Simulation summary

[DFT-r2SCAN] Ti2FeSi2 (C2/m), -1% biaxial strain in the (001) plane: 589 nm reflectivity = 53.49 %, refractive index at 589 nm = 3.275, k at 589 nm = 3.145, refractive index at 193 nm = 2.010, k at 193 nm = 2.035
[DFT-r2SCAN] Ti2Ta2NiCo6 (P3m1): atomic volume = 12.7 Å³/atom
[PBEsol+SOC] Zn4NbTi (F-43m): average DOS within approximately ±0.2 eV of the Fermi level = 1.126 states/eV per atom
[PET-OMat-S (machine-learned potential)] Ga2TaZr3 (P-3m1): GH = 49.14 GPa, Young's modulus (Voigt–Reuss–Hill average) = 129.3 GPa, stiffness matrix element C11 = 191.9 GPa, stiffness matrix element C12 = 98.47 GPa, stiffness matrix element C13 = 70.32 GPa, stiffness matrix element C33 = 194.0 GPa
[DFT-HSE06] CuAg3Se2 (R-3m) (remark: doubtful: it includes the strain energy of another functional's geometry): energy difference ΔE with respect to the R32 phase = 42.45 meV/atom
[PET-OMat-S (machine-learned potential)] B2 NpAs: bulk modulus = 87 GPa [measured: NpAs (Fm-3m): bulk modulus = 70 GPa (high-pressure X-ray diffraction)]
[DFT-r2SCAN] Lu2Re2C3 (C2/m): average DOS within approximately ±0.2 eV of the Fermi level = 0.308 states/eV per atom
[DFT-PBEsol] CaCoGe (P4/nmm): bulk modulus = 62 GPa
[DFT-r2SCAN] GaAgClBr3 (P1): atomic volume = 32.2 Å³/atom
[BLYP] HfPb2O4 (I4/mmm): calculated direct gap Eg,dir = 2.004 eV
[AM05] FeRhSr2Si2 (P-4m2): average DOS within approximately ±0.2 eV of the Fermi level = 0.729 states/eV per atom
[DFT-HSE06] NiCoTa4 (Cccm): calculated VBM–CBM gap = 0.00 eV
[DFT-HSE06] Sc2GaN3 (Cmcm), -3% biaxial strain in the (100) plane: calculated direct gap Eg,dir = 2.237 eV
[DFT-r2SCAN] SnCoF6 (R-3): lattice parameter along the a axis = 5.129 Å, lattice constant c = 13.88 Å, density = 4.593 g cm⁻³, nearest-neighbor distance averaged over all atoms = 1.988 Å [measured: a = 5.21 Å (powder, uncertain last digit)]
[SevenNet-l3i5 (machine-learned potential)] Al4CuPtEu2 (Amm2): enthalpy of formation = -0.63 eV/atom
[DFT-r2SCAN] GaCu2Mn (Fm-3m), started as Fm-3m: enthalpy of formation = -0.15 eV/atom
[DFT-HSE06] Al4HfSc (F-43m): calculated VBM–CBM gap = 0.00 eV
[DFT-HSE06] PdAl2 (Fm-3m): calculated VBM–CBM gap = 0.00 eV
[PBEsol+D3(BJ)] C26H26I2N2S3 (P-1) (remark: doubtful: it includes the strain energy of another functional's geometry): enthalpy of formation = -0.03 eV/atom
[PBEsol+SOC] ZrNI, freestanding sheet, on the lattice of UNI: ionization potential = 5.72 eV
[DFT-HSE06] Ag2KCs3As2 (Pm): atomic volume = 36.2 Å³/atom
[DFT-PBEsol] CaCoIn (Pnma), on the lattice of CaRhIn: average DOS within approximately ±0.4 eV of the Fermi level = 1.146 states/eV per atom, spin polarization P close to the Fermi level = -7.57 %, maximum local spin moment = 0.089 Bohr magnetons
[DFT-PBEsol] SnMoV2 (Ama2) (remark: doubtful: the average over energy may be far from the value at the Fermi level itself, and can even change the other way): average DOS within approximately ±0.2 eV of the Fermi level = 0.631 states/eV per atom
[mBJ] CdZrF6 (Cmme): calculated direct gap Eg,dir = 7.487 eV
[DFT-PBEsol] AlTi2N (P6_3/mmc), +0.8% uniaxial strain along [0001]: average DOS within approximately ±0.2 eV of the Fermi level = 0.465 states/eV per atom, E_strain = 0.669 meV/atom, σ_uniaxial (tensile > 0) = 2.021 GPa
[DFT-PBEsol] W2TiCr2N5 (P3m1), P3m1 order with 10% unlike pairs: net magnetization = 0.04 μ_B/atom
[v2-sregTM] GaIr2Fe (Fm-3m), at 6 GPa: net magnetization = 1.08 μ_B/atom
[DD-r2SCANH] MgBa2SeO6 (Fm-3m), +2.4% biaxial strain in the (001) plane: calculated direct gap Eg,dir = 3.230 eV, median photon energy hν for optical transitions = 11.97 eV
[DFT-PBEsol] GaAl5Zr12N6 (P-62m): atomic volume = 16.0 Å³/atom
[DFT-r2SCAN] MoAs2 (Cmc2_1), -2% biaxial strain in the (001) plane: calculated VBM–CBM gap = 0.00 eV [measured: unstrained MoAs2 (C2/m): band gap = 0 eV (a metal, no gap)]
[DFT (LDA)] AlLuH6 (R-3m), at 6 GPa: electron effective mass m* = 0.26 m0
[DD-PBE0] pyrite-type SiN2, -2.4% biaxial strain in the (001) plane: calculated direct gap Eg,dir = 7.547 eV